Calculations on zinc-blende Si0.5Ge0.5 (under 2 GPa) with DFT (LDA) yield a hole mass (harmonic mean over directions) of 0.170 m_e.

With GW (G₀W₀@PBE), we obtain for B3 aluminum arsenide (biaxially strained by +1.6% in the (111) plane) a theoretical band gap of 1.90 eV. As measured, unstrained AlAs (F-43m) has a band gap of 2.16 eV.